At the DFT-r2SCAN level, low-temperature phase MnBi [P63/mmc] shows a magnetization M of 1.98 μ_B/atom. In the lab, MnBi (P63/mmc) shows a saturation moment per atom of 1.9 μB (NiAs type).
At the r2SCAN+rVV10 level, a (012)-oriented surface of F3P [Pnma] shows a surface formation energy of 0.09 J/m^2.
At the DFT-r2SCAN level, Gd3BiO3 [C2/m] shows a Λ at κ_cum/κ_L = 0.5 (r2SCAN phonon BTE, 300 K) of 26.7 nm and a relative weight of four-phonon processes in the scattering of heat-conducting phonons at room temperature (r2SCAN Boltzmann transport) of 9.5 %.
At the DFT-r2SCAN level, Heusler AlHfPd2 [Fm-3m] shows a magnetization M of 0.00 μ_B/atom.
According to DFT-r2SCAN, Ga [R-3m] (without spin polarization) has an atomic volume of 21.7 A^3/atom. Measurements on Ga (Cmcm) find a volume of 18.68 Å³/atom (257 K, diffraction).
At the DFT-r2SCAN level, Fe7Ni3 [C2/m] shows an atomic volume of 11.5 A^3/atom.
According to DFT-r2SCAN, Be2C2Nb [P-3m1] has an atomic volume of 8.6 A^3/atom.
According to DFT-PBEsol, Au3Cd2In [P-3m1] has an atomic volume of 18.6 A^3/atom.
According to r2SCAN+rVV10, ordered CaSn0.5Si0.5O2I0.5Br0.5 [P-1] has an atomic volume of 21.0 A^3/atom.
According to harmonic phonons in HSE06 (as a correction to r2SCAN's), Cu3VTeS3 [R3m] (element: Cu) has a lowest ω_opt(Γ) from HSE06 (< 0 if imaginary) of 77 cm-1, a highest zone-centre mode wavenumber from HSE06 neglecting LO/TO splitting of 457 cm-1, a minimum phonon frequency over cell-doubling q-points from HSE06 (negative values denote imaginary frequencies) of 41 cm-1, a largest imaginary phonon frequency (HSE06, given as negative, 0 if none) of 0 cm-1, a maximum phonon frequency (HSE06) of 470 cm-1 and a ⟨ω_ph⟩ (HSE06) of 210 cm-1.
At the DFT-r2SCAN level, CLiSc3 [Pm-3m] shows a magnetization M of 0.00 μ_B/atom.
According to r2SCAN, from the Fermi surface, Cu3AuH [Pm-3m] has an average plasma frequency of 6.83 eV.